Cu4PbSiS4Se2 (Cm), -3.6% biaxial strain in the (001) plane / LDA / calculated VBM–CBM gap 0.00 eV
Zr$_2$Hf$_3$N$_4$ (C2/m), at 2.5 GPa / r²SCAN / cell parameter a 10.56 angstrom / lattice constant b 3.188 angstrom / length of lattice vector c 7.897 angstrom / ρ 11.07 g/cm^3 / mean distance to the closest neighbouring atom 2.219 angstrom / shortest bond length from Hf to its first coordination sphere 2.202 angstrom
GaIn$_6$N$_6$Sb (R3m) / PET-OMAD-S (machine-learned potential) / volume 17.0 Å³ per atom
Sc$_4$PSe$_3$ (I4/mmm) / SevenNet-0 (machine-learned potential) / volume 20.2 Å³ per atom
PbMgBa$_6$O$_2$ (Fm$\bar{3}$m), (001) plane strained biaxially by +2% / MS0 / DOS near E$_F$ (about ±0.2 eV) 0.859 states/eV per atom
PdMn (P4/mmm) / GGA-PBEsol / ρ 9.609 g/cm^3 / mean distance to the closest neighbouring atom 2.671 angstrom / cell parameter a 2.773 angstrom / length of lattice vector c 3.626 angstrom / ⟨d⟩ from the Pd site to its 12 NNs 2.705 angstrom; vs experimental value: a = 2.877, c = 3.585 Å (diffraction)
SnMg$_3$Si$_2$O$_8$ (C2/m), (100) plane strained biaxially by -1% / GGA-PBEsol / volume 11.9 Å³ per atom
antiperovskite SnSr$_3$O (Pm$\bar{3}$m) / MACE-MPA-0+D3(BJ) (machine-learned potential) / volume 26.5 Å³ per atom